First-principles data

Sr2ScCuO6 in Fm-3m by PBEsol => atomic volume 11.9 Å3/atom
Ga2AlN3 in P3m1, -1% biaxial strain in the (0001) plane by r²SCAN => atomic volume 10.9 Å3/atom
Pd2Pt7AuAg in Cm, -0.5% biaxial strain in the (010) plane by r²SCAN => atomic volume 15.5 Å3/atom
tetragonal SiS2 in I-42d by HSE06 => atomic volume 22.6 Å3/atom; vs lab value: volume = 21.34 Å³/atom (diffraction)
La3CoAlS7 in P63, spins ferromagnetic by PBEsol (remark: doubtful) => atomic volume 21.5 Å3/atom
Ca4N4ClF in C2 by PBEsol => atomic volume 15.5 Å3/atom
Nb10Pb7 in P-31m by HSE06 => atomic volume 20.8 Å3/atom
CaCu2VS4 in I-42m, at 3 GPa by PET-OMat-S (machine-learned potential) => atomic volume 19.7 Å3/atom
TiW2Al6 in C222 by PBEsol => atomic volume 15.5 Å3/atom
LiHg2InSe2S2 in P-4, -1% biaxial strain in the (001) plane by PET-OMAD-S (machine-learned potential) => atomic volume 25.2 Å3/atom
Pd5AuIn4 in P4/mmm, +3% biaxial strain in the (100) plane by PBEsol => atomic volume 17.0 Å3/atom
C24H12Cl6 in P-1 by rVV10 => atomic volume 12.6 Å3/atom
SnGeS2 in P4/mmm by PBEsol => atomic volume 21.4 Å3/atom
C5H10CdN4O4S2 in P212121, at 6 GPa by r2SCAN+D3(BJ) => atomic volume 9.1 Å3/atom
ordered In0.25Al0.75As0.75P0.25 in Amm2 by GFN1-xTB (tight binding) => atomic volume 22.7 Å3/atom
MgHfNi4 in F-43m by HSEsol => atomic volume 12.6 Å3/atom
SiC in P3m1 by PET-OMat-S (machine-learned potential) => atomic volume 10.8 Å3/atom; vs lab value: SiC (R3m): volume = 10.33 Å³/atom (diffraction)
CuAgSbO3 in Pc, at 5 GPa by HSE06 => atomic volume 12.8 Å3/atom
PbH3Br in Cmc21 by HSE06+D3 => atomic volume 20.3 Å3/atom
Kr in P6_3/mmc by r2SCAN+D3(BJ) => atomic volume 46.3 Å3/atom
NiCu10Al3 in P3m1, at 12 GPa by EAM (force field) => atomic volume 11.4 Å3/atom
SnSe in P-6m2 by PBEsol => atomic volume 26.0 Å3/atom; vs lab value: SnSe (Fm-3m): volume = 27.27 Å³/atom (diffraction)
Ti2V2Si2C in Cm, at 6 GPa by PET-OMAD-S (machine-learned potential) => atomic volume 12.5 Å3/atom
MnAu4Mg3 in I4/mmm by r²SCAN => atomic volume 17.2 Å3/atom
Cu2CdSiSe2Te2 in Fmm2, -1.5% biaxial strain in the (100) plane by PBEsol => atomic volume 24.2 Å3/atom
C28H32CdO9 in C2, at 3 GPa by rVV10 => atomic volume 8.0 Å3/atom; vs lab value: C28H32CdO9 (C2) at ambient pressure: volume = 9.73 Å³/atom (295 K, diffraction)
Ta2Sn3S6Se4 in P3m1, at 0.5 GPa by r2SCAN+rVV10 => atomic volume 22.5 Å3/atom
LaTlS2 in R-3m, P2/m order with 50% unlike pairs by r²SCAN => atomic volume 29.4 Å3/atom
Rh, -2% biaxial strain in the (110) plane by SevenNet-0 (machine-learned potential) => atomic volume 14.0 Å3/atom; vs lab value: unstrained Rh (Fm-3m): volume = 13.75 Å³/atom (diffraction)
SrGeF6 in Fm-3m by PBEsol+D3(BJ)-ATM => atomic volume 18.3 Å3/atom
Na2ThF6 in Immm by SevenNet-l3i5 (machine-learned potential) => atomic volume 15.1 Å3/atom
LaAsO3 in R3m by LDA (remark: doubtful: it relaxed to a cell whose proportions differ from the given one's by over 8%) => atomic volume 18.9 Å3/atom